Simulation summary

| crystal | space group | case | theory | result | experiment |
|---|---|---|---|---|---|
| trigonal IrPd11Au4Sn10Sb6(11-20) slab | No. 164 | - | DFT (LDA) | surface energy σ 1.10 J/m^2 | - |
| tetragonal Li7Ag32AuF40 | No. 75 | - | DFT-r2SCAN | calculated energy gap 0.50 eV | - |
| Ni21In14Sn5Sb2 | P6/mmm | - | DFT-r2SCAN | density ρ 8.56 g/cm³; energy relative to competing phases 40 meV/atom; E_coh per atom 3.84 eV/atom; D(E_F) 0.57 per eV per atom | - |
| tetragonal MgRu(001) slab | No. 129 | - | DFT-r2SCAN | surface energy σ 0.67 J/m^2 | - |
| ZnInGaP4H4 | P-421m | - | DFT-HSE06 | calculated energy gap 2.59 eV | - |
| tetragonal CaNi10Zn19 | No. 83 | - | DFT-r2SCAN | density ρ 7.87 g/cm³; E_coh per atom 2.73 eV/atom; D(E_F) 0.339 per eV per atom | - |
| Cs2AgSbBr6 double perovskite | No. 225 | - | DFT-HSE06 | calculated minimum vertical gap between the valence and conduction bands 2.66 eV; calculated fundamental gap including spin–orbit effects 1.44 eV | band gap 1.64 eV (double perovskite, indirect) |
| trigonal Mg9Zn3As4Te6 | No. 156 | - | r2SCAN+rVV10 | heat of formation -0.78 eV/atom | - |
| monoclinic Sr2Dy2Cu4Mg2S9 | No. 12 | - | DFT-r2SCAN | cell volume per atom 19.8 Å³/atom | - |
| CuCr2O4 | I41/amd | - | r2SCAN+U | cell volume per atom 10.2 Å³/atom | volume 10.10 Å³/atom (293 K, diffraction) |
| monoclinic Na4PtHf4N6 | No. 10 | - | DFT-r2SCAN | magnetic moment per atom 0.00 μB/atom | - |
| hexagonal Hf6Sn3C4 | No. 194 | - | DFT-PBEsol | shear modulus μ 95 GPa; Young's modulus E 236 GPa | - |
| cubic Rb2SrXeO6 | No. 225 | - | DFT-r2SCAN | magnetic moment per atom 0.00 μB/atom | - |
| orthorhombic Ga2O3 | No. 60 | - | DFT-HSE06 | calculated minimum vertical gap between the valence and conduction bands 4.46 eV | Ga2O3 (β, C2/m): smallest direct gap 4.9 eV (ARPES) |
| rhombohedral Cs2Cu3O4 | No. 166 | - | r2SCAN+U+rVV10 | heat of formation -1.05 eV/atom | - |
| monoclinic Ni4SnGe(001) slab | No. 11 | nonmagnetic calculation | DFT-r2SCAN | work function 4.54 eV | - |